Q: What does vdW-DF-cx give for a cadmium-for-antimony substitution (Cd(Sb)) (5-fold site) in Ca2Rh4InSb3 (space group C222, orthorhombic) (1 in every 9 substituted)?
A: The DOS near EF (about ±0.4 eV) is 0.580 states/eV per atom.

Q: What does r2SCAN+rVV10 give for a neutral Mn vacancy in rhodochrosite (MnCO3) (space group R-3c) (40-atom cell)?
A: The total magnetic moment per cell is 3 μB and the maximum site-projected spin moment is 4.572 μB.

Q: What does DFT-r2SCAN give for a zirconium-for-calcium substitution (Zr(Ca)) in CaTi3Bi4 (space group Fmmm, orthorhombic) (1 in every 4 substituted)?
A: The a-axis lattice constant is 5.885 angstrom, the unit-cell parameter b is 10.35 angstrom, the length of lattice vector c is 25.05 angstrom, the average bond length at the dopant site (17 nearest neighbors) is 3.595 angstrom and the volume change per atom is -2.262 %.

Task: estimate the DFT-r2SCAN result for a (100) slab of AgSO4 (space group I-4, tetragonal) (film thickness 11.7 Å).
Answer: surface energy γ 0.2 J/m^2

Task: estimate the DFT-HSE06 result for neutral antisite titanium on the copper sublattice (Ti(Cu)) in Ti2Rh3Cu (space group P-3m1, trigonal) (pure-element reservoirs, 36-atom supercell) (remark: doubtful: it includes the strain energy of another functional's geometry).
Answer: defect formation enthalpy ΔHf -0.6 eV

Task: estimate the DFT-HSE06 result for PdS2 (space group Pnnm, orthorhombic).
Answer: computed energy gap 0.0 eV
Measurements on PdS2 (Pbca) find a band gap of 0.7 eV.

Task: estimate the DFT-HSE06 result for a (001) slab of Nb2WMo8 (space group C2/m, monoclinic) (film thickness 6.8 Å) (remark: doubtful: it includes the strain energy of another functional's geometry).
Answer: surface energy γ 3.5 J/m^2

Q: What does DFT-HSE06 give for the (001) surface of Pt2NiCu3 (space group I41/amd) (5.5 Å film) (remark: doubtful: the cells may be in different spin or electronic states, so their differences needn't come from the stated change)?
A: The WF is 4.8 eV.

Task: estimate the HISS result for a (110) slab of Cs2NaFeCl6 double perovskite (space group Fm-3m, cubic) (film thickness 7.3 Å).
Answer: ionization potential 8.1 eV

Q: What does TM give for VRuGa (space group I4mm, tetragonal) (remark: doubtful: it includes the strain energy of another functional's geometry)?
A: The formation enthalpy is -0.4 eV atom⁻¹.

Task: estimate the DFT-PBEsol result for a (110) slab of Ti3RhZn2 (space group P4mm, tetragonal) (film thickness 8.8 Å).
Answer: surface energy γ 1.9 J/m^2

Task: estimate the DFT-HSE06 result for a tellurium-for-titanium substitution (Te(Ti)) in TiS2 (space group I4_1/amd, tetragonal) (1 in every 8 substituted) (remark: doubtful: it includes the strain energy of another functional's geometry).
Answer: substitution energy 4.8 eV

Task: estimate the DFT (LDA) result for the (110) surface of Y2InN (space group Cmcm) (10.3 Å film).
Answer: DOS near EF (about ±0.2 eV) 0.654 states/eV per atom

Task: estimate the SevenNet-0 (machine-learned potential) result for a magnesium-for-manganese substitution (Mg(Mn)) in Mn2B (space group I4/mcm, tetragonal) (1 in every 16 substituted).
Answer: substitution energy 1.7 eV

Task: estimate the OFR2 result for the neutral carbon interstitial (C(i)) in MgWRh6 (space group P4/mmm, tetragonal) (simulation box of 32 atoms).
Answer: DOS near EF (about ±0.4 eV) 0.722 states/eV per atom

Q: What does DFT-r2SCAN give for Mg5Ag6Cd (space group C2/m, monoclinic) (remark: doubtful)?
A: The DOS near EF (about ±0.4 eV) is 0.253 states/eV per atom.

Q: What does revTPSS give for Cr3Pd (space group Pm-3n)?
A: The DOS near EF (about ±0.4 eV) is 1.382 states/eV per atom.

Task: estimate the PET-OMat-S (machine-learned potential) result for Ti2Co2Pd (space group P4/mbm, tetragonal).
Answer: lowest optical phonon frequency at Γ (imaginary shown as negative) 83.77 1/cm

Task: estimate the GAM result for a (010) slab of Ba4GeBr4 (space group C2/m, monoclinic) (film thickness 9.5 Å).
Answer: electron affinity χ 2.3 eV

Task: estimate the MGGAC result for TiV2Ru (space group F-43m, cubic).
Answer: DOS near EF (about ±0.4 eV) 1.166 states/eV per atom

Q: What does DFT-HSE06 give for a (101) film of Ra2TeH2 (about 8 Å thick (on the ordered crystal's own axes), with I for the outermost H)?
A: The computed smallest direct gap is 2.902 eV.

Q: What does DFT-PBEsol give for Mo substituting for Ti in TiWRu3Co3 (space group P4mm) (1 in 4)?
A: The DOS near EF (about ±0.4 eV) is 1.054 states/eV per atom.

Task: estimate the DFT-r2SCAN result for a (100) slab of Ta2NbGe2 (space group P4/mbm, tetragonal) (film thickness 6.8 Å).
Answer: surface energy γ 2.3 J/m^2

Task: estimate the DFT-r2SCAN result for Ba2Ag2S2Se (space group P-1, triclinic).
Answer: a-axis lattice constant 4.462 angstrom, unit-cell parameter b 6.312 angstrom and length of lattice vector c 7.774 angstrom

Task: estimate the DFT-r2SCAN result for SnAu (space group Pm-3m, cubic).
Answer: DOS near EF (about ±0.2 eV) 0.410 states/eV per atom and average Fermi velocity 13.29 10⁵ m/s

Task: estimate the DFT-r2SCAN result for Y2Sc3InN6 (space group P4mm, tetragonal).
Answer: a-axis lattice constant 3.307 angstrom and length of lattice vector c 14.03 angstrom

Q: What does DFT-HSE06 give for a cadmium-for-sodium substitution (Cd(Na)) (5-fold site) in Na2MnP2O7 (space group P-1, triclinic) (1 in every 8 substituted)?
A: The a-axis lattice constant is 5.379 angstrom, the unit-cell parameter b is 6.648 angstrom, the length of lattice vector c is 9.536 angstrom, the average bond length at the dopant site (5 nearest neighbors) is 2.568 angstrom and the volume change per atom is 1.683 %.

Task: estimate the DFT-HSE06 result for the (110) surface of SrLa4Se5 (space group I4/mmm) (6.0 Å film).
Answer: WF 2.4 eV

Q: What does r2SCAN+rVV10 give for L12 Fe3Ga (space group Pm-3m, cubic)?
A: The DOS near EF (about ±0.4 eV) is 0.438 states/eV per atom, the spin polarisation in the vicinity of the Fermi level is -45.17 % and the maximum site-projected spin moment is 2.577 μB.
When Fe3Ga (Fm-3m) is measured, the ordered moment is 2.18 μB (for Fe, 298 K, site D).

Task: estimate the DFT-HSE06 result for AlTaNbW5 (space group Pm).
Answer: mean atomic volume 16 Å3/atom

Q: What does r2SCAN+D3(BJ) give for a two-dimensional structure of BiSb3S2Te4 (space group Pm, monoclinic) (layer count 2)?
A: The computed energy gap is 0.7 eV.

Task: estimate the optB88-vdW result for a cobalt-for-tin substitution (Co(Sn)) in NiAs-type IrSn (space group P6_3/mmc, hexagonal) (doped with 16.7% cobalt).
Answer: DOS near EF (about ±0.4 eV) 0.723 states/eV per atom, spin polarisation in the vicinity of the Fermi level -27.47 %, total magnetic moment per cell 2.674 μB and maximum site-projected spin moment 1.986 μB